Calculated properties

formula; space group; system; lab value; theory; volume per atom [Å3/atom]
C7H6N4S; P-1, No. 2; P = 1.5 GPa; C7H6N4S (P-1) at ambient pressure: volume 11.13 Å³/atom (100 K, diffraction); rVV10; 10